First-principles data

| crystal | space group | system | theory | remark | result | experimental value |
|---|---|---|---|---|---|---|
| ordered In₀.₅Al₀.₅As₀.₅Sb₀.₅ | No. 160 | - | r2SCAN+rVV10 | doubtful | density of states within about 0.2 eV of the Fermi energy 0.017 states/eV per atom | - |
| Mo1 S2 Se2 V1 | No. 187 | - | r2SCAN+rVV10 | - | magnetic moment 0.17 μ_B/atom | - |
| Ca1 O2 S1 Ti1 | No. 123 | - | GW (G0W0@PBEsol) | - | theoretical smallest direct gap 2.518 eV | - |
| Mo6 Pb1 S4 Se4 | No. 2 | +1% (001) biaxial strain | DFT (PBE) | doubtful: the average over energy may be far from the value at the Fermi level itself, and can even change the other way | density of states within about 0.4 eV of the Fermi energy 0.452 states/eV per atom | - |
| LiAgP2S6 | C2 | - | DFT (PBE) | doubtful | hole effective mass (harmonic mean over directions) 1.026 m_e | - |
| Ge2 N4 Si1 | No. 9 | -3% (010) biaxial strain | DFT (PBEsol) | - | theoretical smallest direct gap 2.777 eV | - |
| zabuyelite (Li2CO3) | C2/c | +2.4% biaxial strain in the (001) plane | SevenNet-0 (machine-learned potential) | - | V/N 10.5 A^3/atom | unstrained Li2CO3 (C2/c): volume = 9.73 Å³/atom (diffraction) |
| Ag1 Li1 Nd2 P4 | No. 115 | - | PET-OMat-S (machine-learned potential) | - | V/N 19.4 A^3/atom | - |
| Ge2SnSiO8 | P1 | -0.75% biaxial strain in the (001) plane | r2SCAN meta-GGA | - | theoretical smallest direct gap 4.029 eV | - |
| Ga1 N2 Y1 | No. 156 | - | r2SCAN+rVV10 | - | theoretical energy gap 1.38 eV | - |
| Al5 Cu2 Ni1 Rh2 | No. 12 | +1.6% [010] uniaxial strain | RPBE | - | V/N 14.6 A^3/atom | - |
| ordered InP₀.₅As₀.₅ | No. 115 | -1.5% (001) biaxial strain | PET-OMAD-S (machine-learned potential) | without LO-TO splitting | maximum zone-center phonon frequency (no LO-TO splitting) 303 cm^-1 | - |
| ordered Sr₀.₅Ba₀.₅TiO₃ | No. 38 | - | vdW-DF-cx | - | theoretical smallest direct gap 2.211 eV | Sr0.5Ba0.5TiO3 (alloy, Pm-3m): smallest direct gap = 3.96 eV (film, optical transmittance) |
| Mg1 Nb2 O9 Sr3 | No. 164 | - | HSE06 hybrid DFT | - | theoretical energy gap 4.19 eV | - |
| β-TaNO | No. 14 | +1% [100] uniaxial strain | DFT (PBE) | doubtful | hole effective mass (harmonic mean over directions) 1.173 m_e | - |
| Fe3 Pt2 | No. 71 | - | MACE-MPA-0 (machine-learned potential) | without LO-TO splitting | maximum zone-center phonon frequency (no LO-TO splitting) 201 cm^-1 | - |
| Mo1 Te2 | - | freestanding sheet, under an in-plane biaxial strain of +3% | r2SCAN meta-GGA | - | elastic strain energy 23.55 meV atom⁻¹; mean in-plane stress (σ_xx + σ_yy)/2 (negative in compression) 3.178 N/m | - |
| ordered In₀.₆Ga₀.₄P₀.₆As₀.₄ | No. 160 | external pressure of 1 GPa | B3LYP | - | theoretical energy gap 1.18 eV | - |
| Bi1 Cl1 Te1 | - | freestanding sheet | HSE06 hybrid DFT | - | CBM depth below vacuum 3.95 eV | - |
| theta-Al2O3 | C2/m | +1% uniaxial strain along [010] | r2SCAN meta-GGA | without LO-TO splitting | maximum zone-center phonon frequency (no LO-TO splitting) 840 cm^-1 | unstrained Al2O3 (corundum, R-3c): highest zone-centre phonon = 751 cm⁻¹ (ceramic, Raman backscattering) |
| Ga1 In6 Sb1 | No. 187 | - | PET-OMAD-S (machine-learned potential) | without LO-TO splitting | maximum zone-center phonon frequency (no LO-TO splitting) 113 cm^-1 | - |
| ordered GaP₀.₅Sb₀.₅ | No. 156 | +2% (0001) biaxial strain | r2SCAN+D3(BJ) | - | density of states within about 0.2 eV of the Fermi energy 0.040 states/eV per atom | - |
| Ge1 Pb1 | No. 119 | - | r2SCAN meta-GGA | - | theoretical energy gap 0.00 eV | - |
| Br3 Cs1 Cu1 | No. 20 | (010)-plane biaxial strain: -1.5%, cell clamped out of plane | r2SCAN meta-GGA | - | average nearest-neighbor distance ⟨d_NN⟩ 2.662 Å; shortest center-to-vertex distance in the Cu coordination polyhedron 2.373 Å; distance from copper to the furthest atom in its first coordination sphere 2.521 Å | - |